BaPrAlO4 (Cmcm, #63) | DFT-PBEsol | formation energy per atom -3.1 eV per atom
K3Rb3H4Br2 (C2, #5) | PET-MAD-S 1.6 (machine-learned potential) | lowest Γ-point phonon frequency excluding acoustic modes (imaginary reported as negative) 27.29 cm⁻¹
Fe5Pt4Co (Pmmm, #47) | DFT-PBEsol | atomic volume 13 Å^3/atom
Cd2Al3GaTe8 (C2, #5) | DFT-r2SCAN | mh* (harmonic average over directions) 0.356 m_e
TiTeSe (P-3m1, #164) | rev-vdW-DF2 | N(E) within ~0.4 eV of EF 0.501 states/eV per atom
Cu2SiSe3 (Cc), -2.4% biaxial strain in the (010) plane | DFT-PBEsol | conduction-band effective mass 0.08 m_e
SrI2 (P6_3/mmc, #194) | DSH | calculated E_gap 3.7 eV
Sn2Cd3Se4Te (Imm2, #44) | DFT-r2SCAN | conduction-band effective mass 1.21 m_e
TaRuPt4 (F-43m, #216) | DFT (LDA) (remark: doubtful: the run may have ended in a false, metastable or unconverged electronic or spin state) | N(E) within ~0.2 eV of EF 1.072 states/eV per atom | max. atomic spin moment ms 0.000 μ_B
YRuZn4 (F-43m, #216) | HISS+SOC | calculated E_gap 0.0 eV
C2H7NS (Cc), at 1.5 GPa | HSE06+D3 | unit-cell edge length a 5.085 Å | mass per unit volume 1.333 g/cm^3 | nearest-neighbor distance averaged over all atoms 1.140 Å | minimum distance from C to its nearest neighbors 1.090 Å | distance from C to its farthest first-shell neighbor 1.092 Å | dilatation ΔV/V -6.923 % [measured: C2H7NS (Cc): a = 5.187, b = 9.311, c = 8.847 Å (193 K, X-ray diffraction, on the paper's own axes)]
Zr2HgAl (P4/mmm) | DFT-r2SCAN | bulk elastic modulus 109 GPa
Fe2PtNi9 (Cmmm, #65) | EAM (force field) | lowest Γ-point phonon frequency excluding acoustic modes (imaginary reported as negative) 69.10 cm⁻¹
Mg2Zn5Se2Te5 (R3m, #160) | DFT-HSE06 | calculated smallest valence-to-conduction band gap at the same k-point 1.582 eV
C16H24Br4CuN2 (C2), on the lattice of C16H24Cl4CuN2 | N12 | max. atomic spin moment ms 0.376 μ_B
LiGeBiSe3 (P3m1, #156) | MS2 | conduction-band effective mass 0.25 m_e